crystal	symmetry	system	measured	functional	atomic volume [Å3/atom]
Mo2Se3Te	P3m1	-	-	LDA	20
ordered In1.5Al0.5O3	R3	-1.6% biaxial strain in the (0001) plane	-	LDA	11
InCu2	P-3m1	-	-	r2SCAN	16
Na4SrTe2F2	P4/mmm	-	-	PBE+D4	31
K2Ti4Cr2O13	C2/m	-	-	PBE+U	13
Cd2Sn2S3Se	Cm	-	-	LDA	22
PbSrSn2O6	Pmm2	-	-	r2SCAN	14
Rb3CrBr6	I4/mmm	-	-	PBEsol	39
TiHf2NbSi8	Pmm2	-	-	r2SCAN	15
TiPtSi	Pnma	-	-	r2SCAN	15
MgZnO2	Cm	at 4 GPa	-	PBEsol	12
Fe3CoB2	Fmm2	-	-	PET-OMat-S (machine-learned potential)	9
HfPtSe2Te2	P2/m	at 2 GPa	-	PBE+D3(BJ)	24
Fe2CoPdNi4	Pmmm	-	-	SCAN	11
TaSbO5	I4mm	at 5 GPa	-	PBEsol	18
SrCu2Ga	R-3m	-1% uniaxial strain along [0001]	unstrained SrCu2Ga (R-3m): volume 20.96 Å³/atom (diffraction)	r2SCAN	21
ordered Ta0.5Nb0.5Se4	P422	+1.6% biaxial strain in the (001) plane	-	PBEsol	23
AgGaS2	P-6m2	-	AgGaS2 (I-42d): volume 21.30 Å³/atom (diffraction)	r2SCAN+D3(BJ)	23
Pb2Bi	P6/mmm	-	-	PBEsol	31
Hg5S4Se	R3m	-	-	PBEsol	26
ordered Hg0.5Zn0.5S	Cm	-	-	PBEsol+D3(BJ)	22
PrFe3Ni6As5	Ama2	-	-	PBE	14
Li2TaNbO6	R3	+0.8% uniaxial strain along [0001]	-	PET-OMat-S+D3(BJ) (machine-learned potential)	11
CsLaNF	R3m	+1.5% uniaxial strain along [11-20]	-	CHGNet 0.3.0 (machine-learned potential)	23